## CoNb5W4 in P4/mmm
r²SCAN results
remark: not the ground state; doubtful
bulk modulus K: 235 GPa

## Zr3PtS6Se2 in P3m1, -1.5% biaxial strain in the (0001) plane
r2SCAN+D3(BJ) results
E_strained − E_unstrained: 5.751 meV/atom
mean in-plane normal stress in the tension-positive convention: -2.687 GPa

## FeTaTe3 in P2_1/m, ferromagnetic
DFT-LDA results
mean density of states in a window of roughly ±0.2 eV centred on E_F: 0.549 states/eV per atom
electron spin polarization in an energy window around E_F: 11.94 %
maximum spin magnetic moment on a single atom: 1.865 μB

## IrO3 in R-3c
GGA-PBEsol results
mean density of states in a window of roughly ±0.2 eV centred on E_F: 0.472 states/eV per atom

## vacancy-ordered double perovskite Rb2SeBr6 in Fm-3m, +1.2% uniaxial strain along [111]
GGA-PBEsol results
atomic volume: 32.1 A^3/atom

## MoP2 in Pa-3
vdW-DF-cx results
calculated bandgap energy: 0.00 eV
experiment: MoP2 (orthorhombic Cmc21): band gap = 0 eV (metallic, no gap)

## HfS6Zr5 in P-62m
GGA-PBEsol results
frequency of the lowest Γ-point optical mode (negative values denote imaginary frequencies): 62.68 1/cm

## Pt10CdIn in Cmmm
r²SCAN results
longest In–neighbour distance in the first coordination sphere: 2.845 angstrom